First-principles data

We ran HSE06 hybrid DFT on BiBa2KO5 [Immm] (-1% equibiaxial strain in (010)) and found that its CBM effective mass is 0.67 m0. We ran DFT (PBEsol) on Sr4Se3 [R-3m] (remark: without LO-TO splitting) and found that its maximum zone-center phonon frequency (no LO-TO splitting) is 168 cm^-1. When Sn2GeSiP4 [I-4] is calculated with SevenNet-l3i5 (machine-learned potential) (remark: doubtful: it relaxed to a cell whose proportions differ from the given one's by over 8%; without LO-TO splitting), the maximum zone-center phonon frequency (no LO-TO splitting) is 439 cm^-1. We ran MACE-MPA-0 (machine-learned potential) on MgCd5S5Te [P3m1] and found that its compression modulus is 46 GPa. We ran DFT (PBEsol) on Sn5CoU [P4/mmm] and found that its frequency of the lowest Γ-point optical mode (negative values denote imaginary frequencies) is 60.49 cm^-1. When hexagonal NbB2 (+1.2% equibiaxial strain in (10-10)) is calculated with HSE06 hybrid DFT, the mean density of states in a window of roughly ±0.2 eV centred on EF is 0.278 states/eV per atom, the average band velocity magnitude at EF is 10.25 10⁵ m/s, the energy difference ΔE with respect to the unstrained lattice is 5.588 meV per atom and the average in-plane stress (tensile positive) is 8.299 GPa. When RhSb3Se3S5 [Cm] is calculated with rev-vdW-DF2, the theoretical VBM–CBM gap is 0.00 eV. We ran HSE06 hybrid DFT on Cs2ZrI6 [Fm-3m] and found that its theoretical VBM–CBM gap is 2.63 eV. We ran DFT (PBEsol) on Fe2Ga [P-3m1] and found that its stiffness matrix element C12 is 129.4 GPa, its stiffness matrix element C13 is 90.57 GPa, its stiffness matrix element C33 is 341.9 GPa, its stiffness matrix element C44 is 63.60 GPa, its highest spin moment of any atom is 2.252 Bohr magnetons and its νH is 0.344. We ran r2SCAN meta-GGA on palmierite-type V2Sr3O8 (-1.5% axial strain in the [1-100] direction) and found that its volume is 14.0 A^3/atom. In experiments on unstrained V2Sr3O8 (R-3m), the volume is 14.10 Å³/atom (diffraction). We ran rev-vdW-DF2 on Sn3SiS4Se4 [P2/m] (using the Sn3GeS4Se4 cell parameters) and found that its orientationally averaged effective hole mass (harmonic average) is 0.787 m0. When chalcopyrite GaAgS2 [I-42d] is calculated with DFT (PBEsol), the orientationally averaged effective hole mass (harmonic average) is 0.330 m0.